Volume, by material and method

### rock-salt LaS
| source | value | notes |
|---|---|---|
| expt. | 24.24 Å³/atom | diffraction |
| expt. | 25.08 Å³/atom | diffraction |
| SevenNet-l3i5 (machine-learned potential) | 25.4 Å³/atom | calculated |
| PBE | 25.44 Å³/atom | calculated |
| PET-MAD (a learned potential that was trained on r2SCAN), at its own relaxed structure and not DFT's | 25.6 Å³/atom | calculated |
| r²SCAN | 25.52 Å³/atom | calculated |
| HSE06 | 25.12 Å³/atom | calculated |
| MACE-MPA-0 (machine-learned potential) | 25.38 Å³/atom | calculated |
| PBEsol | 24.46 Å³/atom | calculated |
| HSE06+D3 | 24.02 Å³/atom | calculated |

### CsGdSiS4 (P212121)
| source | value | notes |
|---|---|---|
| expt. | 27.00 Å³/atom | diffraction |
| r2SCAN+rVV10 | 26.67 Å³/atom | calculated |
| r²SCAN | 27.56 Å³/atom | calculated |

### C6H2O2NBr3 (C2/c)
| source | value | notes |
|---|---|---|
| expt. | 16.36 Å³/atom | 297 K, diffraction |
| r2SCAN+D4 | 15.78 Å³/atom | calculated |

### In6S7 (P21/m)
| source | value | notes |
|---|---|---|
| expt. | 22.86 Å³/atom | diffraction |
| r2SCAN+D4 | 23.05 Å³/atom | calculated |
| r²SCAN | 23.43 Å³/atom | calculated |
| PBE0 | 23.49 Å³/atom | calculated |
| r2SCAN+rVV10 | 22.91 Å³/atom | calculated |
| HSE06 | 23.52 Å³/atom | calculated |
| revPBE+D3 | 22.45 Å³/atom | calculated |
| PBEsol | 22.57 Å³/atom | calculated |
| LDA | 21.8 Å³/atom | calculated |

### BaThO3 (Pm-3m)
| source | value | notes |
|---|---|---|
| expt. | 17.98 Å³/atom | diffraction |
| HSE06 | 19.02 Å³/atom | calculated |
| r²SCAN | 19.14 Å³/atom | calculated |

### Sr7Au3 (P63mc)
| source | value | notes |
|---|---|---|
| expt. | 38.00 Å³/atom | diffraction |
| r²SCAN | 38.53 Å³/atom | calculated |
| r2SCAN+rVV10 | 37.67 Å³/atom | calculated |
| PBE | 38.85 Å³/atom | calculated |

### Ti (Im-3m)
| source | value | notes |
|---|---|---|
| expt. | 17.68 Å³/atom | 298 K, diffraction |
| GFN1-xTB (tight binding) | 17.75 Å³/atom | calculated |
| r²SCAN | 17.21 Å³/atom | calculated |
| RPBE | 17.78 Å³/atom | calculated |
| vdW-DF2 | 17.77 Å³/atom | calculated |
| PBE | 17.24 Å³/atom | calculated |
| MS-B86bl | 17.28 Å³/atom | calculated |
| HSE06 | 17.2 Å³/atom | calculated |
| r2SCAN+rVV10 | 17.06 Å³/atom | calculated |

### K2Mo3O10 (C2/c)
| source | value | notes |
|---|---|---|
| expt. | 16.02 Å³/atom | diffraction |
| PBE+D3 | 16.42 Å³/atom | calculated |
| r2SCAN0 | 16.12 Å³/atom | calculated |
| PBE0 | 17.07 Å³/atom | calculated |
| r²SCAN | 16.29 Å³/atom | calculated |
| PBE | 17.68 Å³/atom | calculated |
| LDA | 14.94 Å³/atom | calculated |
| PBEsol | 16.41 Å³/atom | calculated |
| HSE06 | 17.06 Å³/atom | calculated |

### C34H30N4S2 (P-1)
| source | value | notes |
|---|---|---|
| expt. | 10.35 Å³/atom | 293 K, diffraction |
| r2SCAN+rVV10 | 9.52 Å³/atom | calculated |
| r2SCAN+D3(BJ) | 9.612 Å³/atom | calculated |
| PET-OMat-S+D3(BJ) (machine-learned potential) | 9.615 Å³/atom | calculated |
| LDA | 8.815 Å³/atom | calculated |

### KCaAl2F9 (C2221)
| source | value | notes |
|---|---|---|
| expt. | 12.83 Å³/atom | diffraction |
| r²SCAN | 12.66 Å³/atom | calculated |

### Li2Ba6Pb3(P4O13)2(P2O7)2 (P-1)
| source | value | notes |
|---|---|---|
| expt. | 14.18 Å³/atom | 293 K, diffraction |
| r²SCAN | 14.36 Å³/atom | calculated |

### Mo8Ga41 (R-3)
| source | value | notes |
|---|---|---|
| expt. | 17.43 Å³/atom | 300 K, diffraction |
| r²SCAN | 17.29 Å³/atom | calculated |
| revTPSS | 17.01 Å³/atom | calculated |

### NaSc(SeO3)2 (Pnma)
| source | value | notes |
|---|---|---|
| expt. | 14.24 Å³/atom | 298 K, diffraction |
| PBE | 15.07 Å³/atom | calculated |
| LAK | 14.49 Å³/atom | calculated |
| LDA | 13.49 Å³/atom | calculated |
| PBEsol | 14.25 Å³/atom | calculated |
| BEEF-vdW | 15.2 Å³/atom | calculated |
| HSE06 | 14.57 Å³/atom | calculated |
| PBE0 | 14.54 Å³/atom | calculated |
| RPBE | 15.98 Å³/atom | calculated |

### C4HCl2NO2 (P21/c)
| source | value | notes |
|---|---|---|
| expt. | 14.92 Å³/atom | 298 K, diffraction |
| r2SCAN+rVV10 | 13.92 Å³/atom | calculated |

### LaAgTiO4 (P4/nmm)
| source | value | notes |
|---|---|---|
| expt. | 13.31 Å³/atom | diffraction |
| PET-OMAD-S (machine-learned potential) | 13.3 Å³/atom | calculated |
| r²SCAN | 13.35 Å³/atom | calculated |
| PET-MAD-S 1.6 (machine-learned potential) | 13.93 Å³/atom | calculated |
| N12 | 13.64 Å³/atom | calculated |
| r2SCAN+rVV10 | 13.18 Å³/atom | calculated |
| r2SCAN+U | 13.4 Å³/atom | calculated |
| HSE06 | 13.34 Å³/atom | calculated |
| PBEsol | 13.06 Å³/atom | calculated |

### Li2MgSiO4 (P21/c)
| source | value | notes |
|---|---|---|
| expt. | 10.51 Å³/atom | diffraction |
| r²SCAN | 10.42 Å³/atom | calculated |